Benchmark for C18H17Cl2NO5 (P1)

Volume: calculated: r2SCAN+rVV10 10.06 Å³/atom | experiment: 10.88 Å³/atom (296 K, diffraction)